Calculations on RbKBiF6 in P-31c with DFT-r2SCAN yield an electron effective mass mn* (density of states) of 7.5 m₀, an effective density of states for electrons at T = 300 K of 5.2e+20 cm⁻³, an effective mass of a hole (m*h) of 32 m₀, a hole density-of-states effective mass of 20 m₀, a 300 K effective density of valence-band states NV of 2.2e+21 cm⁻³ and an energy offset ΔE to the next same-spin valence band of 2.44 eV.

With r2SCAN with HSE06 band edges, we obtain for Co on W's site in β-La2WO6 in P212121 (site 4a at 0.05 0.73 0.82, in the growth that favours it most) (remark: further charges may be stable) an energy of formation for net charge +2 with the electron chemical potential at the VBM of 0.51 eV, an energy of formation for net charge +1 with the electron chemical potential at the VBM of 1.68 eV, an energy of formation for net charge 0 with the electron chemical potential at the VBM of 2.45 eV, an energy of formation for net charge -1 with the electron chemical potential at the VBM of 3.77 eV, an energy of formation for net charge -2 with the electron chemical potential at the VBM of 5.83 eV and an energy of formation for net charge -3 with the electron chemical potential at the VBM of 8.51 eV.

Calculations on BaAg2SnS4 in I222 with DFT-r2SCAN yield a one-dimensional r.m.s. amplitude of vibration of silver atoms at 298 K of 0.167 Å, a one-dimensional r.m.s. amplitude of vibration of barium atoms at 298 K of 0.122 Å, a one-dimensional r.m.s. amplitude of vibration of tin atoms at 298 K of 0.105 Å and a one-dimensional r.m.s. amplitude of vibration of sulfur atoms at 298 K of 0.119 Å.

With DFT-r2SCAN, we obtain for Sc2MgAu in P4/mmm a zz component of the Au electric-field-gradient tensor in its principal axis system of 20.3 ×10²¹ V/m², an EFG asymmetry parameter η at the Au site of 0.00, a size of the Au NMR quadrupolar coupling CQ of 269 MHz and a highest Au NQR frequency of 134 MHz.

With r2SCAN+rVV10, we obtain for a CuS(0001)/InGaAs2(100) [zincblende (110)] junction (remark: this method failed a lab check: work of separation) a work of separation per unit area of 0.47 J/m².

Calculations on YCo2Ge2 in I4/mmm with r2SCAN + spin-orbit coupling yield a magnetocrystalline anisotropy constant of 0.54 MJ/m³ and an E_MAE of 0.13 meV per magnetic atom.

With r2SCAN+U, we obtain for EuPtGe3 in I4mm a Néel temperature of 12 K, a T_ord (mean field) of 13 K, a ΘCW of -17 K and a magnon bandwidth of 1.3 meV. Experimentally, EuPtGe3 (I4mm) has a Néel temperature of 11 K (by heat capacity, on a single crystal).

With DFT-r2SCAN, we obtain for Cs2AcPu3O12 in P-1 a calculated smallest valence-to-conduction band separation at the same k-point of 1.13 eV and a calculated SOC-corrected band gap of 0.91 eV.

Calculations on YFe3CoB in P6/mmm with r2SCAN + spin-orbit coupling yield a Fe orbital moment for magnetization along the c axis of 0.047 μ_B and a Fe orbital moment for magnetization along the a axis of 0.045 μ_B.

With r2SCAN+U+rVV10, we obtain for RbAg2MnBr8 in P-1 a DOS at the Fermi level of 0.27 per eV per atom and a Sommerfeld constant without mass enhancement of 7.6 mJ/(mol K²).

With G₀W₀@HSE06, we obtain for Na2Ti3O7 in P21/m (r2SCAN-optimized structure) a calculated smallest valence-to-conduction band separation at the same k-point of 5.60 eV. Measurements on it find an optical gap of 3.7 eV (pristine, undoped, UV-vis diffuse reflectance).

Calculations on TiVMn2 in P4/mmm with r2SCAN + spin-orbit coupling yield a magnetocrystalline anisotropy constant of 0.061 MJ/m³, an E_MAE of 0.0068 meV per magnetic atom, a μ₀H_K of 0.71 T, a hardness parameter κ of 1.29 and an upper limit of the energy product of 9 kJ/m³.

Calculations on TlGe3TaO9 in P-6c2 (evaluated at temperature T = 300 K) with DFT-r2SCAN yield a heat-capacity-weighted anharmonic linewidth-to-frequency ratio in percent of 4.8.

Calculations on CsCa(CO3)F in P-62m (evaluated at temperature T = 300 K) with DFT-r2SCAN yield a percent 4-phonon contribution to τ⁻¹ of heat-carrying phonons of 9 and a percentage of lattice thermal conductivity from wave-like tunnelling of 18.

With DD-RSH-CAM, we obtain for Va_Se in CuGa2AsSe2 in I-4m2 (remark: further charges may be stable) a (0/−2) defect level above the top of the valence band of 1.05 eV and a (0/−2) defect level below the bottom of the conduction band of 0.14 eV.

Calculations on a-Al0.9Sn0.1O1.55/4H-SiC with DFT-r2SCAN (remark: a learned potential made the glass) yield a volumetric mass density of the gate dielectric of 3.453 g/cm3 and an insulator ε∞ of 2.862.

Calculations on 193Ir Mössbauer spectroscopy of In6IrSe2S in P1 with r2SCAN+rVV10 yield a Mössbauer quadrupole splitting of iridium of 2.19 mm/s, a zz component of the Ir electric-field-gradient tensor in its principal axis system of 13.4 ×10²¹ V/m² and an EFG asymmetry parameter η at the Ir site of 0.59.

With r2SCAN+rVV10, we obtain for a SiC2N4(110)/K3AuO(110) junction a closest atomic contact across the interface of 1.30 Å.

Calculations on Na4Sc3PaSe8 in R-3m with DFT-r2SCAN yield a zz component of the Sc electric-field-gradient tensor in its principal axis system of -0.48 ×10²¹ V/m², an EFG asymmetry parameter η at the Sc site of 0.89, a size of the Sc NMR quadrupolar coupling CQ of 2.53 MHz and a highest Sc NQR frequency of 0.495 MHz.

With DFT-r2SCAN, we obtain for Sr3Ru2O9 in P-1 a hole effective mass along a direction 2° from [110] of 3.6 m₀ and a hole effective mass along a direction 7° from [1−10] of 8.2 m₀.

With r2SCAN+rVV10, we obtain for P21212 Pd7Se4(100) on I-42m Ag2ZnSnS4(103) an interfacial dipole energy of -0.12 eV.

With r2SCAN+rVV10, we obtain for Va_O (q = 0) in V2MoO8 in Cmm2 (in the oxygen-rich limit, 4e position at fractional coordinates 0, 0.19, 0.61) (remark: Another defect let the crystal relax to a form that is 2 meV per atom lower, so the crystal is unstable at 0 K, and these numbers are for the undistorted form) a defect formation energy without geometry optimisation of 3.48 eV.

Calculations on 193Ir Mössbauer spectroscopy of La2Ir2Cu in Immm with DFT-r2SCAN yield a Mössbauer quadrupole splitting of iridium of 6.38 mm/s, a zz component of the Ir electric-field-gradient tensor in its principal axis system of 38.8 ×10²¹ V/m² and an EFG asymmetry parameter η at the Ir site of 0.64.

Calculations on Cl_O in ordered Hf0.5Ti0.5O2 in P-1 (Wyckoff position 2i (0.22, 0.08, 0.88)) with r2SCAN with HSE06 band edges (remark: further charges may be stable) yield a (+1/0) defect level below the bottom of the conduction band of 0.84 eV.